- CdZnSSe [P3m1]: GGA-PBEsol computed Eg (direct) 0.801 eV; vs experimental value: Cd0.5Zn0.5S0.5Se0.5 (wurtzite, P63mc): band gap 2.43 eV (film, 300 K, optical transmission)